First-principles data

## Pd₂YSi₂, film, in (100) orientation,, ≈8-Å-thick layer
HSEsol results
calculated electronic band gap: 0.00 eV

## Zr4GeC2As (space group P-6m2), (11-20) surface, 6.7 Å film
hybrid DFT (HSE06) results
calculated electronic band gap: 0.00 eV

## ScSnTe (space group P4/nmm)
hybrid DFT (HSE06) results
calculated electronic band gap: 0.00 eV

## CsCuBr3 (space group I4/mmm), (100) surface, 14.6 Å film
hybrid DFT (HSE06) results
calculated electronic band gap: 0.67 eV
lab value: bulk CsCuBr3 (orthorhombic, face-sharing octahedral dimers, C2221): band gap = 1.8 eV (powder, 300 K, diffuse reflectance UV-Vis)